DFT results

Compound & Symmetry & Method & Result & lab value \\
\hline
ZrGeTe₄ & Cmc2₁, #36 & HSE & computed minimum direct band gap 0.86 eV; computed E_g^SOC 0.63 eV; computed minimum vertical band gap in the presence of SOC 0.74 eV & optical gap 0.5 eV (roughly, an indirect gap, at room temperature, from a Tauc plot, on bulk flakes) \\
LaSbO₄ & P2₁/c, #14 & HSE & computed minimum direct band gap 4.96 eV; computed E_g^SOC 4.95 eV; computed minimum vertical band gap in the presence of SOC 4.95 eV & - \\
C₅H₃NI₂ & Fmm2, #42 & HSE & computed minimum direct band gap 4.38 eV; computed E_g^SOC 3.84 eV; computed minimum vertical band gap in the presence of SOC 4.33 eV & - \\
BaPd2F8 & C2/m & r²SCAN & computed minimum direct band gap 1.37 eV & - \\
Ba₃CdIrO₆ & R-3c, #167 & r²SCAN & computed minimum direct band gap 0.25 eV & - \\
MnGe₂Br₆ & C2/m, #12 & HSE & computed minimum direct band gap 3.33 eV & - \\
BiC₃N₃H₆S₆ & P-1, #2 & HSE & computed minimum direct band gap 3.32 eV; computed E_g^SOC 2.69 eV; computed minimum vertical band gap in the presence of SOC 2.78 eV & - \\
Ba(ClO₄)₂ & Fddd, #70 & HSE & computed minimum direct band gap 8.01 eV; computed E_g^SOC 8.02 eV & - \\
InTaO4 & Pbcn & HSE & computed minimum direct band gap 4.78 eV; computed E_g^SOC 4.76 eV; computed minimum vertical band gap in the presence of SOC 4.77 eV & - \\
NaLa₂PaN₄ & Fmm2, #42 & r²SCAN & computed minimum direct band gap 0.73 eV; computed E_g^SOC 0.43 eV & - \\
ordered In₀.₅Ga₀.₅F₂ & C2/c, #15 & HSE & computed minimum direct band gap 3.89 eV; computed E_g^SOC 3.52 eV & - \\
CsMnO₄ & Pnma, #62 & HSE & computed minimum direct band gap 3.53 eV; computed E_g^SOC 3.51 eV & - \\